compound, space group, method, remark, cell volume per atom [A^3/atom], experimental value
Sc3GaO, Cmcm, HSE, -, 16.7, -
monoclinic AuAsTe, C2/m, PET-OMat-S (machine-learned potential), doubtful: it relaxed to a cell whose proportions differ from the given one's by over 8%, 27.3, -
rhombohedral Ti3Cu2AgAl9, R3, GGA-PBEsol, -, 16.8, -
rhombohedral La4Hf3O12, R-3, GGA-PBEsol, -, 13.3, -
monoclinic Co3SiGe, Cm, r²SCAN, -, 11.9, -
hexagonal Ru3Ga, P63/mmc, LAK, -, 14.3, -
monoclinic Zn2ZrSn3O10, Cm, SevenNet-0 (machine-learned potential), -, 13.8, -
magnesium oxide, -, r2SCAN-L, -, 9.2, "volume = 9.34 Å³/atom (296 K, diffraction)"
rhombohedral Ag4Cu, R-3m, EAM (force field), -, 16.3, -
TiTa2Nb6, C2/m, PET-MAD-S 1.6 (machine-learned potential), -, 18.1, -
monoclinic Ti2V2Si2C, Cm, GGA-PBEsol, -, 13.0, -
tetragonal La4AgAl, P4/mmm, MACE-MPA-0 (machine-learned potential), -, 30.9, -
WSi3O8, Immm, r²SCAN, -, 8.7, -
monoclinic Al5GaP4As2, Cm, HSE, -, 21.2, -
monoclinic Ta5Co, P2/m, GGA-PBEsol, doubtful: it relaxed to a cell whose proportions differ from the given one's by over 8%, 16.4, -
monoclinic BaAuSbTe3, P21/m, GGA-PBEsol, -, 32.1, -
cubic Ca2RuH6, Fm-3m, GGA-PBEsol, -, 10.0, -
PbN3Br, Pnma, r²SCAN, -, 19.1, -
rhombohedral ordered Ga0.8Al0.2P0.6As0.4, R3m, r²SCAN, -, 21.3, -
monoclinic Ga4Al2PSb5, Cm, r²SCAN, -, 27.6, -
monoclinic Cd3Sn2PbAs3Sb3, Cm, DFT-LDA, -, 30.8, -
rhombohedral BaCu4P2, R-3m, GGA-PBEsol, -, 16.1, -
hexagonal CuAu3, P63/mmc, PET-MAD-S 1.6 (machine-learned potential), -, 16.3, CuAu3 (Pm-3m): volume = 17.07 Å³/atom (diffraction)
monoclinic SrNiSi2, P21/m, r²SCAN, -, 18.3, -
Ta2W4Ga5B3, C2, PET-OMAD-S (machine-learned potential), -, 13.7, -
cubic cadmium oxide, Pm-3n, r²SCAN, -, 20.3, CdO (Fm-3m): volume = 12.95 Å³/atom (diffraction)
triclinic ordered LiGaSTe0.5Se0.5, P1, HSE, -, 23.1, -
orthorhombic La4PtNiPd2, Pmm2, r2SCAN+rVV10, -, 24.4, -
monoclinic CaMgAg2Au3, C2, r²SCAN, -, 19.5, -
tetragonal LiRh4ZnGa2, P4/mmm, GGA-PBEsol, -, 12.9, -
BaCaCdSb2, Cmc21, GGA-PBEsol, -, 32.0, -
trigonal SrMg2H6, P-31m, GGA-PBEsol, -, 12.8, -